First-principles data

body-centered tetragonal ZnO, at 1.5 GPa | PBEsol (remark: without LO-TO splitting) | top optical phonon: 579 cm⁻¹ [experimental value: ZnO (P63mc): highest zone-centre phonon = 552 cm⁻¹ (the silent B1 mode, at 10 K, by inelastic neutron scattering, on a single crystal)]
LiBeAs (P4/nmm, no. 129), biaxial ε_∥ = +2.25%, (110) plane | SevenNet-0 (machine-learned potential) (remark: without LO-TO splitting) | top optical phonon: 483 cm⁻¹
HfSeTe, atomically thin sheet, ε_biax = +3% in plane | PET-OMat-S (machine-learned potential) (remark: without LO-TO splitting) | top optical phonon: 189 cm⁻¹
BiSbS2I2 (Pmn21), +1% uniaxial strain along [100] | PBE+D3(BJ) (remark: without LO-TO splitting) | top optical phonon: 310 cm⁻¹
BaS (P63/mmc, no. 194), NiAs-type starting geometry | PBEsol (remark: without LO-TO splitting) | top optical phonon: 232 cm⁻¹ [experimental value: BaS (Fm-3m): highest zone-centre phonon = 150 cm⁻¹ (infrared reflection TO mode)]
Y2Ga3N5 (Immm, no. 71) | r2SCAN (remark: without LO-TO splitting) | top optical phonon: 667 cm⁻¹
ordered Nb0.25Ta0.75O2 (C2/m, no. 12) | PBEsol (remark: without LO-TO splitting) | top optical phonon: 693 cm⁻¹
ordered Ta0.5Nb0.5Ru (P4/mmm, no. 123), biaxial ε_∥ = -3.6%, (001) plane | AM05 (remark: without LO-TO splitting) | top optical phonon: 203 cm⁻¹
SnBiSbTe4 (I-4m2, no. 119) | LDA (remark: without LO-TO splitting) | top optical phonon: 110 cm⁻¹
YSc2N3 (P-3m1, no. 164) | LDA (remark: without LO-TO splitting) | top optical phonon: 627 cm⁻¹
δ-TiN, -0.75% uniaxial strain parallel to [110] | GFN1-xTB (tight binding) (remark: without LO-TO splitting) | top optical phonon: 296 cm⁻¹
CsKClI (R3m, no. 160) | PET-MAD-S 1.6 (machine-learned potential) (remark: without LO-TO splitting) | top optical phonon: 129 cm⁻¹
PdPtSi (P-62m) | PET-OMat-S (machine-learned potential) (remark: without LO-TO splitting) | top optical phonon: 386 cm⁻¹
ZrSi3C2Ge2 (P3m1) | PET-MAD-S 1.6 (machine-learned potential) (remark: without LO-TO splitting) | top optical phonon: 839 cm⁻¹
CsBiO2 (C2/c, no. 15), using the RbBiO2 cell parameters | r2SCAN (remark: without LO-TO splitting) | top optical phonon: 561 cm⁻¹
trigonal Te | PBE+D3(BJ) (remark: without LO-TO splitting) | top optical phonon: 136 cm⁻¹ [experimental value: highest zone-centre phonon = 140 cm⁻¹ (trigonal, 300 K, Raman scattering)]
MoS2, sheet, +4.5% biaxial strain in its plane | PET-MAD-S 1.6 (machine-learned potential) (remark: without LO-TO splitting) | top optical phonon: 417 cm⁻¹
wurtzite GaP (P63mc), -1% biaxial strain in the (10-10) plane | PBEsol (remark: without LO-TO splitting) | top optical phonon: 376 cm⁻¹ [experimental value: unstrained GaP (zinc blende, F-43m): highest zone-centre phonon = 367 cm⁻¹ (Raman spectroscopy)]
A-type La2O3 | WC (remark: without LO-TO splitting) | top optical phonon: 441 cm⁻¹ [experimental value: highest zone-centre phonon = 408 cm⁻¹ (single crystal, Raman spectroscopy)]
In3Al3P5As (Pmm2) | MACE-MPA-0 (machine-learned potential) (remark: without LO-TO splitting) | top optical phonon: 419 cm⁻¹
AuAg2Pd3 (Amm2, no. 38) | PET-OMat-S (machine-learned potential) (remark: without LO-TO splitting) | top optical phonon: 183 cm⁻¹
rock-salt VC (Fm-3m), -2% biaxial strain in the (001) plane | r2SCAN (remark: without LO-TO splitting) | top optical phonon: 603 cm⁻¹
Cd2Zn2S3Se (P3m1, no. 156), using the Mg2Zn2S3Se cell parameters | PBE (remark: without LO-TO splitting) | top optical phonon: 337 cm⁻¹
2H delafossite AgAlO2, biaxially strained by +1.5% in the (0001) plane, cell otherwise fixed | PBEsol (remark: without LO-TO splitting) | top optical phonon: 759 cm⁻¹ [experimental value: unstrained AgAlO2 (3-layer polytype, R-3m): highest zone-centre phonon = 711 cm⁻¹ (powder, Raman)]